crystal, symmetry, system, observed, functional, remark, result
Ir6 Ti6 Y1 Zr5, P1̄, long dopant–dopant distance, -, r2SCAN, "doubtful: the cell, or its vacuum, may be too small for this result", pairwise interaction energy ΔE_int (positive = repulsive) 0.005 eV
As3 S1 Sc8 Te4, R3̄m, "neutral V_Sc (next to 3 As and 3 Te), periodic cell with 32 atoms", -, r2SCAN, -, average outward movement of the atoms coordinating the defect site -0.017 Å; maximum host-atom displacement Δr_max 0.107 Å
Pd2 Pt5 Zn1, I4/mmm, "Ir_Pt (next to 8 Pt and 4 Zn), 1/25 substitution", -, BLYP, -, electronic density of states near the Fermi level (within about 0.4 eV) 0.952 states/eV per atom
Al1 Ga2 N5 Sc2, R3m, "neutral Fᵢ, periodic cell with 40 atoms", -, HSE06, -, calculated energy separation between the highest filled and lowest empty states 0.000 eV
FeCo2Se4, C2/m, "(001) surface, 5.3 Å film", -, PBEsol, -, average nearest-neighbor distance 2.241 Å; slab thickness between the outermost nuclei 4.382 Å; minimum interatomic distance 2.221 Å
Ga1 O1 Sr3, Pm3̄m, "neutral V_Ga, 40-atom simulation cell, with respect to the elemental phases", -, TM, doubtful: it includes the strain energy of another functional's geometry, energy of formation 1.17 eV
YbPtSb, F-43m, "neutral Yb-on-Pt antisite, 24-atom cell", -, HSE06, -, electronic density of states near the Fermi level (within about 0.4 eV) 0.881 states/eV per atom
Fe1 Ni3, P6₃/mmc, "Al_Fe, 1/6 substitution", -, PBEsol, -, a-axis length 4.946 Å; lattice parameter c 4.018 Å; mean dopant–neighbour distance over the 12 closest atoms 2.488 Å; relative change in volume per atom 0.367 %
Y2Pt6P, R-3m, "(0001) surface, 5.7 Å film", -, HSE06, doubtful: it includes the strain energy of another functional's geometry, E_surf 1.03 J m⁻²
Ge1 La2 Rh3, R3̄m, -, -, HSE12, -, electronic density of states near the Fermi level (within about 0.4 eV) 0.367 states/eV per atom
Ge2 Ru2 Y1, I4/mmm, "Sb_Ge, 1/10 substitution", -, HSE06, doubtful: it includes the strain energy of another functional's geometry, substitution energy E_sub 0.47 eV
Ir3 Mg2 Zr1, P2/m, -, -, r2SCAN, -, electronic density of states near the Fermi level (within about 0.4 eV) 0.289 states/eV per atom
Ba2 H1 I1 O1, C2/m, "(100) surface, 18.2-Å-thick slab", -, PBEsol, -, EA 1.48 eV
Hf3 S10 Ta1 Zr1, P3m1, "Nb_Hf (site 2 of 3), 1/9 substitution", -, vdW-DF-C09, -, electronic density of states near the Fermi level (within about 0.4 eV) 0.282 states/eV per atom
Co2Pt5Ni5, C2/m, "Ga substituting for Pt (next to 8 Ni and 4 Pt), 1 in 15", -, PBEsol, -, electronic density of states near the Fermi level (within about 0.4 eV) 1.260 states/eV per atom; spin polarization ratio near the Fermi energy -38.71 %; net spin magnetic moment per cell 23.95 μB; maximum site-projected spin moment 1.895 μB
Ni8 Pt1, I4/mmm, -, -, r2SCAN, -, frequency of the lowest Γ-point optical mode (negative values denote imaginary frequencies) 136.5 1/cm
RbAuS2O8, P-1, -, "a = 4.236, b = 4.975, c = 8.89 Å (single crystal, single-crystal diffraction, on the paper's own axes)", HSE06, -, a-axis length 4.273 Å; cell length b 5.218 Å; lattice parameter c 8.942 Å
MgYNi4, F-43m, "neutral Ni-on-Y antisite, 24-atom cell, from the pure elements", -, LDA, doubtful: it includes the strain energy of another functional's geometry, energy of formation 3.37 eV
As1 Rh1 Zr1, F4̄3m, "neutral V_Zr, 24-atom simulation cell, with respect to the elemental phases", -, r2SCAN, -, energy of formation 5.12 eV
β-molybdenum diboride, R3̄m, -, -, LDA, -, electronic density of states near the Fermi level (within about 0.4 eV) 0.293 states/eV per atom
FeCo8, I4/mmm, -, -, vdW-DF-cx+SOC, -, calculated E_gap 0.00 eV
L12 TaIr₃, -, "Cd_Ta, 1/8 substitution", -, PBEsol, doubtful, substitution energy E_sub 3.47 eV
Ba2 S3 Sr1, P3̄m1, "Y_Ba, 1/18 substitution", -, PBEsol, doubtful, substitution energy E_sub 0.27 eV
carbon (C), P6/mmm, "free-standing 2D crystal, 2 monolayers", "C (P63/mmc): work function = 4.8 eV (film, 7 layers, Kelvin probe force microscopy in ultra-high vacuum)", LDA, -, work function Φ 4.64 eV